First-principles data

Compound, Space group, System, Theory, K0 [GPa], measured
NiB, Pm-3m, -, PET-OMat-S (machine-learned potential), 277, -
ordered Ga0.5Al0.5As, P3m1, -, r2SCAN+D4, 77, -
ordered Cd0.2Zn0.8O, Imm2, -, MACE-MPA-0 (machine-learned potential), 118, -
ordered Ga0.5Al0.5Sb, P3m1, -, WC, 53, -
ordered LiTa0.5Nb0.5O3, R-3, -, PET-OMAD-S (machine-learned potential), 140, -
TlI, Fm-3m, -, PBE+SOC, 14, TlI (Cmcm): bulk modulus = 17.1 GPa
Eu3SrO4, Pm-3m, -, PET-OMat-S (machine-learned potential), 97, -
AlWN2, P-3m1, -, PET-OMat-S (machine-learned potential), 309, -
L12 Zn3Ti, Pm-3m, -, SevenNet-0 (machine-learned potential), 105, -
ordered Cd0.625Mg0.375Te, Cm, -, PET-OMAD-S (machine-learned potential), 38, -
GeSn6C, Pm, -, LDA, 55, -
cubic TiSrO3, Pm-3m, Pmmm initial structure, GGA-PBEsol, 185, bulk modulus = 168.6 GPa (pulse-echo ultrasonics at ambient conditions)
SnTiZn2O6, C2/m, -, rigid-ion Morse (force field), 148, -
MoTiB4, Pmmm, -, MACE-MPA-0 (machine-learned potential), 292, -
ZrO2, P42/nmc, -, PET-OMat-S (machine-learned potential), 169, "ZrO2 (P21/c): bulk modulus = 159 GPa (powder, 298 K, synchrotron X-ray diffraction under hydrostatic pressure)"
alpha-Ge, -, -, PET-OMAD-S (machine-learned potential), 64, bulk modulus = 75 GPa (4-coordinated)